When Ga4In4P5As3 (Pmm2) is calculated with DFT-r2SCAN, the formation energy from the elements is -0.4 eV atom⁻¹.

When FeCr2S4 (iron chromium sulfide) (Fd-3m) is calculated with SevenNet-l3i5 (machine-learned potential) (remark: not the ground state), the formation energy from the elements is -0.6 eV atom⁻¹. In the lab, FeCr2S4 (Fd-3m) shows a formation enthalpy of -488.4 kJ/mol (powder, 298.15 K, solid-state galvanic cell EMF).

When Cs2Sc2As2O (I4/mmm) is calculated with DFT (LDA) (remark: doubtful: it includes the strain energy of another functional's geometry), the formation energy from the elements is -1.7 eV atom⁻¹.

When HfSc5Ru8In2 (P2/m) is calculated with r2SCAN+SOC (remark: doubtful: it includes the strain energy of another functional's geometry), the formation energy from the elements is -0.5 eV atom⁻¹.

When Sc2IrRuCo4C2 (I4/mmm) is calculated with SOGGA (remark: doubtful: it includes the strain energy of another functional's geometry), the formation energy from the elements is -0.3 eV atom⁻¹.

We ran AM05 on intermetallic Ta3Mn7FeAl (P3m1) (remark: doubtful: it includes the strain energy of another functional's geometry) and found that its formation energy from the elements is -0.2 eV atom⁻¹.

When intermetallic Ta3MoCo2Cu2 (P4mm) is calculated with DFT (LDA) (remark: doubtful: it includes the strain energy of another functional's geometry), the formation energy from the elements is 0.1 eV atom⁻¹.

We ran SevenNet-l3i5 (machine-learned potential) on intermetallic PtLi (Pmmn) and found that its formation energy from the elements is -0.4 eV atom⁻¹.

We ran DFT-PBEsol on intermetallic CoNi (Pm-3m) and found that its formation energy from the elements is 0.2 eV atom⁻¹.

We ran DFT-HSE06 on GaBiS4 (gallium bismuth sulfide) (Cmmm) (remark: doubtful: it includes the strain energy of another functional's geometry) and found that its formation energy from the elements is 0.1 eV atom⁻¹.

We ran r2SCAN+rVV10 on intermetallic Pd6NiAl2 (Fmmm) (remark: doubtful: it includes the strain energy of another functional's geometry) and found that its formation energy from the elements is -0.6 eV atom⁻¹.

When Sr2IrPt (R3m) is calculated with revTPSS (remark: doubtful: it includes the strain energy of another functional's geometry), the formation energy from the elements is -0.3 eV atom⁻¹.